| Crystal | Space group | System | Functional | Remark | Result | measured |
|---|---|---|---|---|---|---|
| Mn7InN2 | P4/mmm | - | r²SCAN | - | volume 13.1 Å³ per atom | - |
| Sc2TiO5 | Cmc21 | - | r²SCAN | - | electronic permittivity by r2SCAN 4.40 | - |
| Sr3Mg7Ga4 | Immm | - | phonons alone in r2SCAN, at 300 K | - | mean free path of electrons at 300 K in r2SCAN 5.9 nm | - |
| Tl4GeS4(021) surface | Cc | - | r2SCAN+rVV10 | - | surface energy 0.30 J/m² | - |
| defect chalcopyrite cadmium indium telluride | I-4 | - | r²SCAN | - | energy of formation -0.51 eV per atom | - |
| TiSe2 (titanium(IV) selenide) | Fd-3m | - | r2SCAN+rVV10 | - | shear modulus 29 GPa; Young's modulus 72 GPa | - |
| CaSn4Te5 | Immm | - | r2SCAN+rVV10 | - | shear modulus 28 GPa; Young's modulus 71 GPa | - |
| Mg3Cr2Si3O12 garnet | - | - | r²SCAN | - | bulk modulus 164 GPa | - |
| Al2(C8H22N2)(PO4)2F2 | P-1 | - | r2SCAN+D4 | - | volume 9.3 Å³ per atom | volume = 9.65 Å³/atom (293 K, diffraction) |
| Cu2CdGeSeS3 | Cm | - | HSE06 | - | calculated least direct gap 1.46 eV; density 4.84 g/cm³; energy above competing phases 4 meV/atom | - |
| HgGaSbTe | I212121 | - | HSEsol | - | net moment 0.00 μB per atom | - |
| Zn2MnTa2O8 | C2/c | - | r2SCAN+U | - | largest atomic moment 4.24 μB; magnetisation 0.00 T; lead of parallel spins over the best other order -5 meV per magnetic atom | - |
| Y2HfS5 | Pnma | - | HSE06 | - | calculated least direct gap 2.03 eV | - |
| ordered Hf0.125Zr0.875(015) surface | Immm | - | r²SCAN | - | surface energy 1.94 J/m² | - |
| NaGaTeSe | I212121 | - | r2SCAN+rVV10 | - | bulk modulus 27 GPa | - |
| Cd2O(OH)2 | P-3m1 | - | r2SCAN+D4 | - | bulk modulus 60 GPa | - |
| CuZn3InS5 | P1 | - | strained cells' stresses (r2SCAN) | - | longitudinal modulus, as AMSET was given it 118 GPa | - |
| CaZnGa4 | Cmcm | - | r²SCAN | - | net moment 0.00 μB per atom | - |
| YZr3Ir2 | Pmc21 | - | r2SCAN, for the best-conducting or the mean polarisation | above a zero of ε1 at 1.07 eV that is too damped to count | energy of the lowest plasmon for the best-conducting or the mean polarisation 14.33 eV | - |
| Sr3Ge2O7 | I4/mmm | - | r²SCAN | - | density 5.91 g/cm³; energy above competing phases 69 meV/atom; cohesive energy 5.31 eV/atom | - |
| MnTiSe4 | P-3m1 | - | time-dependent r2SCAN | - | main peak of electron energy loss by TDDFT 19.9 eV | - |
| La4GeTe3 | Cmmm | - | r²SCAN | - | width of the clear window above the lowest plasmon 0.00 eV; width of the hyperbolic range of photon energy 0.00 eV; chroma C* 2; lightness L* 59; redness a* -1; yellowness b* 2 | - |
| Ag2Au8In | C2/m | - | r²SCAN | - | energy of formation -0.06 eV per atom | - |
| Cu2BeGeTe4 | I-4 | - | strained cells' levels (r2SCAN, without spin-orbit coupling) | - | electrons' deformation potential 3.7 eV | - |
| Ca2SnS4 | Pnma | temperature: 300, mass of: Ca, mass: 24.3 | Boltzmann equation in r2SCAN, with Ca's mass set to 24.3 | - | mean lattice thermal conductivity at 300 K by the Boltzmann equation in r2SCAN, with one element's mass changed 3.98 W/(m K); lattice thermal conductivity in its best direction at 300 K by the Boltzmann equation in r2SCAN, with one element's mass changed 4.76 W/(m K); lattice thermal conductivity in its worst direction at 300 K by the Boltzmann equation in r2SCAN, with one element's mass changed 3.06 W/(m K); ratio of the best direction's lattice thermal conductivity to the worst's at 300 K by the Boltzmann equation in r2SCAN, with one element's mass changed 1.56; mean lattice thermal conductivity with one isotope of each element at 300 K by the Boltzmann equation in r2SCAN, with one element's mass changed 4.05 W/(m K); mean width of the phonons, as a share of their frequency, at 300 K by the Boltzmann equation in r2SCAN, with one element's mass changed 1.52 % | - |
| MgInGaO4(10-11) surface | R3m | - | r²SCAN | - | surface energy 1.19 J/m² | - |
| SbSiTe3 | R-3 | - | HSE06 | - | calculated band gap 0.76 eV | band gap = 0.6 eV (powder, optical absorption edge) |
| Sn5S6 | C2/m | element: Sn | r2SCAN+rVV10, calibrated | - | isomer shift of ¹¹⁹Sn 3.10 mm/s | - |
| YThN2 | P4/mmm | - | r²SCAN | - | bulk modulus 178 GPa | - |
| ordered BeGeAs0.5P1.5 | C2 | - | HSE06 | - | calculated least direct gap 1.81 eV | - |
| CuBe2GaTe4 | I-4 | - | r2SCAN+rVV10 | - | net moment 0.00 μB per atom | - |
| monoclinic UFeGe(10-1) surface | P21/m | - | r²SCAN | - | work function 4.19 eV | - |